CrH16C8O2Br2 (P-1): calculated and measured properties

Volume. In the lab it is 9.59 Å³/atom (203 K, diffraction). Calculations give 9.12 Å³/atom with r2SCAN+rVV10.